formula, space group, system, functional, remark, result, expt.
Ta₃Nb₃C₂B₄, P3̄m1, "substitutional P impurity at the C site, 1 in 6", r²SCAN, -, lattice parameter along the a axis 3.250 Å; length of lattice vector c 15.89 Å; average distance from the dopant site to its 6 nearest neighbors 2.468 Å; change in average atomic volume 2.593 %, -
GeSi₂, P3̄m1, -, HSEsol, -, theoretical largest Eg near the Fermi energy 0.932 eV; theoretical E_gap (HOMO-LUMO) 0.932 eV, -
HfTi₂ZrO₈, P422, -, GGA-PBEsol, doubtful: the cell and its end members may not have kept one structure, Hf₃ZrO₈–Ti₃ZrO₈ mixing energy (P4̄2m endmembers as reference) -44.14 meV per atom, -
LaRhSi₃, I4mm, -, GGA-PBE, -, lattice parameter along the a axis 4.293 Å; length of lattice vector c 9.897 Å; ρ 5.936 g/cm³; average distance from each atom to its closest neighbor 2.552 Å; shortest interatomic distance 2.398 Å, "a = 4.269, c = 9.836 Å (BaNiSn3-type tetragonal, 300 K, powder X-ray diffraction)"
Cd₂Zn₈S₈TeSe, Pm, -, PET-MAD-S 1.6 (machine-learned potential), -, bulk modulus B0 66 GPa, -
fluorite-type PtGa2, Fm-3m, "(110) surface, 8.4 Å film", GGA-PBEsol, -, average distance from each atom to its closest neighbor 2.529 Å; vertical distance between the film's topmost and bottommost nuclei 6.211 Å; shortest interatomic distance 2.523 Å, -
Cd₅HgSeTe₅, P1, -, rSCAN, -, theoretical E_gap 0.8 eV, -
Ga₂SeS, C2/m, -, SevenNet-l3i5+D3(BJ) (machine-learned potential), -, mean atomic volume 23 Å3/atom, -